Simulation summary

Task: estimate the PBE+U result for Ca3FeTa2O9 in C2.
Answer: V/N 12.5 A^3/atom

Q: What does PBEsol give for YScGaN3 in Imm2?
A: The effective mass of electrons is 0.34 m_0.

Task: estimate the PBE result for Sr2CuWO6 in I4/m (-1.5% uniaxial strain along [100]).
Answer: magnetic moment per atom 0.09 μB per atom

Task: estimate the LDA result for HfPtSn in F-43m.
Answer: direction-averaged hole mass mh (harmonic mean) 0.413 m_0

Q: What does PBEsol give for Cu2CdSnO4 in C2/m (-2% biaxial strain parallel to (001))?
A: The strain component in the direction normal to (001) is 2.229 %.

Measurements on Ru (hcp, P63/mmc) find a bulk modulus of 320.8 GPa.
Task: estimate the GFN1-xTB (tight binding) result for fcc Ru.
Answer: bulk modulus 216 GPa

Q: What does PBEsol give for NiAuSn8 in C222?
A: The D_calc is 8.518 g cm⁻³, the average nearest-neighbor distance is 2.713 Å and the average of the 8 shortest interatomic distances from the Ni site is 2.697 Å.

Task: estimate the MS2 result for Ca2MgHgN2I2 in Cmm2.
Answer: effective mass of electrons 0.39 m_0

Task: estimate the PBE result for Sn2BiTaO6 in Fm-3m (using the Pb2BiTaO6 cell parameters) (remark: doubtful).
Answer: calculated lowest direct band-gap energy E_dir 0.876 eV

Q: What does r2SCAN give for Ba2SbTaO6 in P4/mmm?
A: The formation energy from the elements is -2.71 eV per atom.

As measured, unstrained SiO2 (P3221) has a volume of 12.56 Å³/atom (298 K, diffraction).
Task: estimate the non-SCC DFTB (tight binding) result for α-quartz SiO2 (-2% biaxial strain parallel to (0001)).
Answer: V/N 11.8 A^3/atom

Task: estimate the PBE result for AuCu3Sn4 in C2/m.
Answer: unit-cell parameter a 12.74 Å, b 4.268 Å, lattice constant c 7.361 Å, D_calc 8.748 g cm⁻³, average nearest-neighbor distance 2.640 Å and lattice parameter β (conventional cell) 125.1 deg

Q: What does PBEsol give for Sc2MnFeSi2 in P-4m2?
A: The magnetic moment per atom is 0.49 μB per atom.

Task: estimate the PBE+D3(BJ) result for Bi2OTe2 in P4/nmm.
Answer: Voigt–Reuss–Hill shear modulus 17.18 GPa, polycrystalline Young's modulus (Hill) 46.72 GPa, elastic constant C11 98.25 GPa, elastic constant C12 52.95 GPa and elastic constant C13 37.63 GPa

Q: What does SevenNet-0 (machine-learned potential) give for fluorite-type CoSi2 in Fm-3m (+3% biaxial strain parallel to (001))?
A: The elastic strain energy is 3.949 meV/atom and the average in-plane stress (σxx + σyy)/2 (tensile > 0) is 2.356 GPa.

Q: What does PET-OMAD-S+D3(BJ) (machine-learned potential) give for MgTe in Fm-3m (uniaxial strain ε = -1% along [111])?
A: The elastic strain energy is 0.531 meV/atom and the uniaxial stress (tension positive) is -0.702 GPa.

Task: estimate the rev-vdW-DF2 result for Sn2OH2 in C2/m (+1.5% biaxial strain in the (010) plane).
Answer: direction-averaged hole mass mh (harmonic mean) 0.310 m_0, elastic strain energy 0.782 meV/atom and average in-plane stress (σxx + σyy)/2 (tensile > 0) 0.747 GPa

Q: What does LDA give for cubic perovskite CsCaF3 in Pm-3m (remark: doubtful)?
A: The direction-averaged hole mass mh (harmonic mean) is 3.568 m_0.

In experiments on CdS (P63mc), the band gap is 2.5 eV (298 K).
Q: What does WC give for rocksalt CdS (remark: doubtful: the gap is so narrow that the bands may be crossed or inverted)?
A: The calculated lowest direct band-gap energy E_dir is 1.809 eV.

Task: estimate the PBEsol result for HfTi3O8 in Cm (-1.2% biaxial strain parallel to (010)).
Answer: calculated energy band gap 2.89 eV

Task: estimate the PET-OMAD-S (machine-learned potential) result for wolframite-type ScNbO4 in P2/c (+2% biaxial strain parallel to (001)).
Answer: elastic strain energy 7.962 meV/atom and average in-plane stress (σxx + σyy)/2 (tensile > 0) 5.331 GPa

Task: estimate the LDA result for ScHS2 in Cmc21.
Answer: direction-averaged hole mass mh (harmonic mean) 0.498 m_0

Q: What does MACE-MPA-0 (machine-learned potential) give for WReO6 in P4/mmm?
A: The elastic constant C44 is 63.41 GPa, the isotropic Poisson ratio (VRH) is 0.267, the isotropic aggregate VP is 7.257 km s⁻¹, the polycrystalline shear wave velocity is 4.092 km s⁻¹ and the θD^el is 562.3 K.

Task: estimate the PBE result for GaAl2Br9 in P-3m1.
Answer: V/N 33.7 A^3/atom